Calculated properties

When the (0001) surface of Fe3Sn [P63/mmc] (8.5 Å film) is calculated with WC, the calculated band gap is 0.00 eV.

When the (11-20) facet of trigonal Al2NP [P3m1] (d_slab = 10.5 Å) is calculated with HSE06 hybrid DFT, the calculated band gap is 1.82 eV.

When a Sb_Ge center in trigonal ordered Ge0.125Si0.875 [P3m1] (1 in every 4 substituted) is calculated with r2SCAN meta-GGA, the substitution energy is 1.16 eV.

We ran MACE-MPA-0 (machine-learned potential) on triclinic CGe4Si14Sn [P1] and found that its bulk modulus is 69 GPa.

We ran r2SCAN meta-GGA on the (11-20) facet of rhombohedral Al2Ga2InSb5 [R3m] (d_slab = 8.9 Å) and found that its ionization energy is 4.91 eV.

When the (11-20) facet of hexagonal aluminum diboride [P6/mmm] (d_slab = 7.5 Å) is calculated with GGA-PBEsol, the mean distance to the nearest neighbour is 1.910 Å, the distance between the film's outermost nuclei is 6.431 Å and the shortest distance between two atoms is 1.656 Å.

We ran GGA-PBE on trigonal zinc silicon nitride [P3m1] and found that its calculated widest gap near the Fermi level is 0.610 eV and its calculated gap between filled and empty levels is 0.610 eV.

We ran HSE06 hybrid DFT on the (11-20) facet of rhombohedral AsBeK4P [R3m] (d_slab = 5.7 Å) and found that its ionization energy is 2.21 eV.

When the (0001) surface of Mn3Sn [P63/mmc] (6.5 Å film) is calculated with GGA-PBE, the net moment is 2.49 μB/atom.

When YB4 (phase not stated) is measured, the work function is 3.2 eV (1530 to 1890 K, Richardson value, powder cathode on Ta after conditioning, thermionic emission). We ran GGA-PBE on the (100) surface of YB4 [P4/mbm] (14.2 Å film) and found that its work function is 3.69 eV.

When In3TeSeS [P3m1] is calculated with PET-OMat-S (machine-learned potential) (remark: without LO-TO splitting), the top optical phonon is 167 cm-1.

As measured, YTaO4 (P2/c) has a formation enthalpy of -2067 kJ/mol (M' monoclinic, powder, 298 K, oxide melt solution calorimetry with literature oxide enthalpies). When M'-yttrium tantalate is calculated with DFT-LDA (remark: doubtful: it includes the strain energy of another functional's geometry), the energy of formation is -3.74 eV/atom.